DFT results

BaCaSn₂O₆ (R32)
functional: PBEsol
lowest optical phonon at the zone centre (negative if imaginary): -118.8 cm⁻¹
mean electronic relative permittivity: 4.637
long-wavelength refractive index (mean over directions): 2.153

Ga5Al3TeSe7 (P3m1), at 1.5 GPa
functional: HSE06+D3
computed smallest direct gap: 1.473 eV
hole mass (harmonic mean over directions): 0.273 m_e

Ca₃N₂ (calcium nitride) (P3̄m1)
functional: PBEsol
energy of formation: -0.8 eV per atom
lab value: Ca3N2 (Ia-3): formation enthalpy -439 kJ/mol (by oxide melt drop solution calorimetry)

PbZnSe₂ (I4̄2d)
functional: WC
energy of formation: -0.4 eV per atom

SbAs3Te6 (P21/m)
functional: r²SCAN
volume: 33 Å³ per atom

AgAlS₂ (silver aluminum sulfide) (R3m)
functional: HSE06
energy of formation: -0.8 eV per atom

Y₂NiAl₄Ge₂ (I4/mmm), (110) in-plane biaxial strain of -3.6%
functional: rSCAN
density of states within about 0.2 eV of the Fermi level: 0.325 states/eV per atom

RuSn₈ (P6̄2m)
functional: vdW-DF2
computed band gap: 0.0 eV

C₆H₇N₃O₃ (P2₁/c), (001) in-plane biaxial strain of +1.6%
functional: rVV10
remark: doubtful
mean electron mass: 5.57 electron masses

RuMn₂Al₃ (P4/mmm)
functional: r²SCAN
net moment: 1.0 μB per atom

IrGe (Pnma)
functional: WC
density of states within about 0.2 eV of the Fermi level: 0.556 states/eV per atom

Ta₁₂FeOs₃ (I4/mmm)
functional: BEEF-vdW
density of states within about 0.4 eV of the Fermi level: 0.585 states/eV per atom
spin polarisation near the Fermi level: 12.55 %
largest spin moment on one atom: 1.322 μB

Mg2Pb2SSe3 (P3m1)
functional: HSE06
computed smallest direct gap: 2.291 eV

Gd₃Pb₇ (Cmmm)
functional: PBEsol
volume: 28 Å³ per atom

Cd4Sb2S (I4/mmm)
functional: PBEsol+D3(BJ)
density of states within about 0.2 eV of the Fermi level: 0.385 states/eV per atom

Ba₂Au₂Zn (C2/m), +1.6% (001) biaxial strain, out-of-plane dimension fixed
functional: HSE06
density of states within about 0.2 eV of the Fermi level: 0.582 states/eV per atom

AuAg (P4/nmm)
functional: PBEsol
volume: 17 Å³ per atom

Na₂LiAg₃C₆ (R32)
functional: BEEF-vdW
energy of formation: 0.3 eV per atom

Ba2RuZnN (P4/mmm)
functional: PBEsol
computed band gap: 0.0 eV

Ba₃ZrSn₂O₉ (P4/mmm), at 3 gigapascals
functional: r²SCAN
density: 6.925 g/cm³
mean distance to the nearest neighbour: 2.229 Å
mean distance from the Sn site to its 6 nearest neighbours: 2.062 Å

MnPtPdNi (P2/m)
functional: PBEsol
density of states within about 0.2 eV of the Fermi level: 0.772 states/eV per atom
mean Fermi velocity: 3.841 10⁵ m/s
spin polarisation near the Fermi level: -13.91 %
largest spin moment on one atom: 3.727 μB

IrSe₂ (iridium diselenide) (P4₂/mnm)
functional: HSE06
remark: doubtful: it includes the strain energy of another functional's geometry
energy of formation: -0.1 eV per atom

Ti₂Rh (I4/mmm), +1.5% [001] uniaxial strain
functional: r²SCAN
lattice constant a: 3.036 Å
lattice constant c: 9.957 Å
density: 7.187 g/cm³
mean distance to the nearest neighbour: 2.681 Å
shortest distance from Rh to its first shell of neighbours: 2.681 Å
longest distance from Rh to its first shell of neighbours: 2.681 Å
lab value: unstrained Ti2Rh (MoSi2 type, I4/mmm): a = 3.06, c = 9.81 Å (alloy with 30 at.% Rh); unstrained Ti2Rh (phase not stated): density 6.76 g/cm³

Ti2WRu3Si3 (Amm2), on the lattice of Zr2WRu3Si3
functional: LDA
density of states within about 0.2 eV of the Fermi level: 0.723 states/eV per atom

C₁₀H₈BCl₂N₂ (P1̄), at 4 gigapascals
functional: r2SCAN0
computed band gap: 1.0 eV

TiNbRu₂Co₂ (Imm2), (010) in-plane biaxial strain of +2.25%
functional: MACE-MPA-0 (machine-learned potential)
volume: 14 Å³ per atom

Ni7AgIn4 (Imm2), at 5 GPa
functional: r²SCAN
lattice constant a: 4.289 Å
lattice constant b: 10.44 Å
lattice constant c: 7.447 Å
density: 9.742 g/cm³
mean distance to the nearest neighbour: 2.488 Å
shortest distance from Ni to its first shell of neighbours: 2.389 Å

Cs₂UO₂I₄ (C2/m)
functional: BEEF-vdW
remark: doubtful
mean electron mass: 5.68 electron masses

CoI₃ (C2/m), -1.6% [010] uniaxial strain
functional: rev-vdW-DF2
energy relative to the unstrained cell: 1.454 meV/atom
uniaxial stress, positive in tension: -0.943 GPa

SrMnTeO₆ (P312)
functional: SevenNet-0 (machine-learned potential)
bulk modulus: 85 GPa

BaCaRuBO6 (F-43m)
functional: SCAN
remark: not the ground state
net moment: 0.3 μB per atom

Na₂AlGaSSe₃ (P1)
functional: PBEsol
hole mass (harmonic mean over directions): 0.555 m_e